When rock-salt AlSb (space group Fm-3m) is calculated with r2SCAN+D3(BJ), the density of states within about 0.2 eV of the Fermi level is 0.547 states/eV per atom and the mean Fermi velocity is 8.667 10⁵ m/s. We ran GGA-PBE on HfTaNbZrO<sub>8</sub> (space group Cmm2, orthorhombic) (uniaxial strain ∥ [100]: +2%) (remark: doubtful) and found that its density of states within about 0.4 eV of the Fermi level is 0.500 states/eV per atom. When SnSi<sub>2</sub> (space group P3m1, trigonal) is calculated with GFN1-xTB (tight binding), the volume is 25.1 Å³/atom. When MgZnTe<sub>2</sub> (space group R3m, rhombohedral) (uniaxial strain ∥ [11-20]: -0.5%) is calculated with vdW-DF-cx, the volume is 31.9 Å³/atom. When PtPd2 (space group I4/mmm) (-2% uniaxial strain along [100]) is calculated with GGA-PBE, the volume is 15.3 Å³/atom. When CoRu<sub>3</sub>Si<sub>4</sub> (space group Pm, monoclinic) (at a pressure of 8 GPa) is calculated with GGA-PBE, the lattice constant a is 5.639 Å, the lattice constant b is 2.906 Å, the lattice constant c is 6.230 Å, the density is 7.717 g/cm³, the mean distance to the nearest neighbour is 2.374 Å and the mean distance from the Ru site to its 10 nearest neighbours is 2.606 Å. We ran optB88-vdW on Ge2NbAsTe5 (space group P3m1) and found that its energy of formation is -0.13 eV/atom. When CeYIr6B4 (space group P6/mmm) is calculated with GGA-PBEsol, the density of states within about 0.4 eV of the Fermi level is 0.652 states/eV per atom, the spin polarisation near the Fermi level is 7.85 % and the largest spin moment on one atom is 0.109 μB. When SnSi<sub>4</sub>Ge<sub>5</sub> (space group Cm, monoclinic) (uniaxial strain ∥ [010]: -0.75%) is calculated with GFN1-xTB (tight binding), the volume is 23.8 Å³/atom. When BiGeSbTe4 (space group No. 10) is calculated with PET-OMat-S (machine-learned potential), the shear modulus (Hill average) is 12.53 GPa and the Young's modulus (Hill average) is 33.52 GPa. We ran r²SCAN on CsSnCl2Br (space group P4/mmm) (+1% biaxial strain in the (001) plane) and found that its volume is 37.0 Å³/atom. We ran PET-OMAD-S (machine-learned potential) on HfSnSe4 (space group Imma) and found that its energy of formation is -0.79 eV/atom. When TaNbN2 (space group P-6) is calculated with GGA-PBEsol, the volume is 11.2 Å³/atom. When WMo3N4 (space group P-6m2) is calculated with GGA-PBEsol, the density is 10.99 g/cm³ and the mean distance to the nearest neighbour is 2.156 Å. When Cd<sub>3</sub>MgCu<sub>2</sub>O<sub>6</sub> (space group P31m, trigonal) is calculated with GGA-PBEsol, the net moment is 0.17 μB/atom. We ran GGA-PBE on YInGaN3 (space group C2/m) (at 6 GPa) and found that its hole mass (harmonic mean over directions) is 0.637 m_e. When α-Sn is calculated with GGA-PBEsol, the volume is 35.0 Å³/atom. In the lab, it shows a volume of 34.19 Å³/atom (diffraction). We ran r2SCAN+rVV10 on Ba<sub>2</sub>SiN<sub>2</sub>Cl<sub>2</sub> (space group C2/m, monoclinic) and found that its elastic Debye temperature is 209.3 K. When K3Cl2I (space group P-6m2) is calculated with LDA, the bulk modulus is 20 GPa. When CuI (space group P4/nmm) is calculated with PBE+D3(BJ), the volume is 25.1 Å³/atom. As measured, CuI (F-43m) has a volume of 27.74 Å³/atom (diffraction). When 2H-ZnS (B4-type starting model) is calculated with GGA-PBE, the energy relative to the R3m structure is 1.97 meV/atom. We ran rSCAN on CrSi2 (space group P6422) and found that its mean electron mass is 0.89 m_e. Measurements on it find an electron mass of 12 m_e (C40, density-of-states). When YScSi<sub>2</sub>O<sub>7</sub> (space group C2, monoclinic) is calculated with LDA, the volume is 11.7 Å³/atom. We ran SevenNet-0 (machine-learned potential) on IrPt<sub>3</sub>Ni<sub>4</sub>Si<sub>8</sub> (space group Pm, monoclinic) and found that its bulk modulus is 142 GPa. When Co2AlNi (space group P-6m2) is calculated with GGA-PBE, the Drude plasma energy (along c) is 4.524 eV, the resistivity times mean free path, ρλ (mean over directions) is 9.910 10⁻¹⁶ Ω m², the resistivity times mean free path, ρλ (in the basal plane) is 8.517 10⁻¹⁶ Ω m² and the resistivity times mean free path, ρλ (along c) is 14.73 10⁻¹⁶ Ω m². When Mg<sub>4</sub>ReN<sub>4</sub> (space group P-43m, cubic) (-1.5% equibiaxial strain in (001)) is calculated with GGA-PBEsol, the density of states within about 0.2 eV of the Fermi level is 0.548 states/eV per atom, the spin polarisation near the Fermi level is 37.95 %, the largest spin moment on one atom is 1.102 μB, the energy relative to the unstrained cell is 4.869 meV/atom and the mean in-plane stress, positive in tension is -4.117 GPa. When CaCuSe<sub>2</sub> (space group P4/mmm, tetragonal) is calculated with GGA-PBEsol, the elastic Debye temperature is 220.5 K. We ran WC on GaAlPSb (space group P3m1) and found that its volume is 24.5 Å³/atom. We ran GGA-PBEsol on PbB2SiO6 (space group R-3) and found that its volume is 10.4 Å³/atom. When HgSbSe<sub>2</sub> (space group P3m1, trigonal) is calculated with revTPSS, the computed band gap is 0.00 eV. When Y<sub>2</sub>Ga<sub>2</sub>AlInN<sub>6</sub> (space group P1, triclinic) (uniaxial strain ∥ [001]: -0.75%) is calculated with LDA, the volume is 13.3 Å³/atom. When KFeTe<sub>2</sub> (space group C2/c, monoclinic) is calculated with r²SCAN, the computed band gap is 0.60 eV.